Q: What does HSE06@PBE give for orthorhombic ordered Ge₀.₅Si₀.₅O₂ (Ima2, orthorhombic) (under 6 GPa)?
A: The computed min. direct gap is 6.045 eV.

Q: What does PBE0@PBE give for cubic K2SnBr6 (Fm-3m) (+1.6% biaxial strain in the (001) plane)?
A: The computed min. direct gap is 2.987 eV.

Task: estimate the GGA-PBE result for orthorhombic BWO (Bi₂WO₆) (Cmce, orthorhombic).
Answer: computed min. direct gap 1.003 eV

Q: What does GGA-PBE give for hexagonal C₂HfSi (P6₃mc, hexagonal) (+1.6% equibiaxial strain in (0001), other strain components zero)?
A: The computed min. direct gap is 1.132 eV.

Task: estimate the HSE result for rhombohedral Pb₆Se₇Zn (R3̄m, rhombohedral).
Answer: computed min. direct gap 0.532 eV

Q: What does GGA-PBEsol give for rutile stannic oxide?
A: The computed min. direct gap is 0.836 eV.
In the lab, it shows a band gap of 3.6 eV (n-type).

Task: estimate the HSE06@PBE result for Ta2O5 (Pbam).
Answer: computed min. direct gap 4.770 eV
In experiments on Ta2O5 (Amm2), the band gap is 4.0 eV (powder, diffuse reflectance).

Task: estimate the PBEsol+D3(BJ) result for InPS4 (I-4) (at 1 GPa).
Answer: computed min. direct gap 2.332 eV
When InPS4 (I-4) at ambient pressure is measured, the band gap is 3.44 eV.

Task: estimate the GW (G0W0@PBE) result for rocksalt cesium iodide (biaxial ε∥ = +1.5%, (001) plane).
Answer: computed min. direct gap 5.891 eV
Experimentally, unstrained CsI (Pm-3m) has a band gap of 6.2 eV.

Q: What does WC give for trigonal Ga₂InN₃ (P3̄m1, trigonal) (uniaxially strained by -2% along [112̄0]) (remark: doubtful: the gap is so narrow that the bands may be crossed or inverted)?
A: The computed min. direct gap is 1.003 eV.

Task: estimate the PBE0 result for orthorhombic Br₄KSc (Cmmm, orthorhombic) ([001], [100] shear strain component = +3%).
Answer: computed min. direct gap 4.522 eV

Q: What does r²SCAN give for tetragonal ordered Ba₀.₅Ca₀.₅TiO₃ (P4/mmm, tetragonal) (same cell size and shape as BaSrTi₂O₆)?
A: The computed min. direct gap is 2.414 eV.

Q: What does r²SCAN give for wurtzite silicon carbide (initially wurtzite)?
A: The computed min. direct gap is 4.481 eV.
When SiC (cubic, F-43m) is measured, the smallest direct gap is 6.0 eV (300 K).

Q: What does DFT-LDA give for W3MoSe8 (Pmm2) (-0.8% uniaxial strain along [100])?
A: The computed min. direct gap is 1.199 eV.

Q: What does HSE06@PBE give for a freestanding sheet of ordered InTe₀.₂₅Se₀.₅S₀.₂₅?
A: The computed min. direct gap is 1.985 eV.

Task: estimate the GW (G0W0@LDA) result for 3C-gallium(III) phosphide.
Answer: computed min. direct gap 2.848 eV
Experimentally, it has a smallest direct gap of 2.78 eV (298 K, at zone centre).